DFT results

Sr2FeMoO6 (strontium iron molybdenum oxide) (space group Fm-3m, No. 225) by r2SCAN => calculated energy band gap 0.00 eV [experiment: Sr2FeMoO6 (double perovskite, P4/mmm): band gap = 0 eV (metallic, no gap)]
ordered Hg0.25Cd0.75O (space group Pmn2_1, No. 31) by r2SCAN => calculated energy band gap 0.00 eV
ordered Ga0.5Al1.5O3 (space group P-1, No. 2) by r2SCAN => calculated energy band gap 4.65 eV [experiment: Ga0.5Al1.5O3 (alloy, R-3c): band gap = 7.88 eV (film, XPS energy-loss onset)]
ZnInAsSe (space group R3m, No. 160) by r²SCAN+rVV10 => calculated energy band gap 0.62 eV
Sr3Cu2O6 (strontium copper oxide) (space group I4/mmm, No. 139) by r2SCAN => calculated energy band gap 0.00 eV
RhAsO4 (space group I4_1md, No. 109) by r2SCAN => calculated energy band gap 0.25 eV
RbYbBr3 (rubidium ytterbium bromide) (space group Pnma, No. 62) by r²SCAN+rVV10 => calculated energy band gap 0.86 eV
Mg2AlCr3S8 (magnesium aluminum chromium sulfide) (space group R-3m, No. 166) by r2SCAN => calculated energy band gap 2.14 eV
Ba3Sb2O6 (space group P-1, No. 2) by r2SCAN => calculated energy band gap 3.17 eV
Y2TeS2 (space group Immm, No. 71) by r²SCAN+rVV10 => calculated energy band gap 2.14 eV
La2Cu2O5 (lanthanum copper oxide) (space group P4_2/m, No. 84) by r2SCAN => calculated energy band gap 1.02 eV
ordered Mg0.5Hg0.5Se (space group Pmn2_1, No. 31) by r²SCAN+rVV10 => calculated energy band gap 0.86 eV
Zr2S (zirconium sulfide) (space group Pnnm, No. 58) by r2SCAN => calculated energy band gap 0.00 eV
Ag2PO3F (space group C2/c, No. 15) by r2SCAN => calculated energy band gap 1.39 eV
La3Y13O24 (space group C2) by r2SCAN => calculated energy band gap 4.19 eV
CuMgP4O12 (space group C2/c, No. 15) by r2SCAN => calculated energy band gap 1.23 eV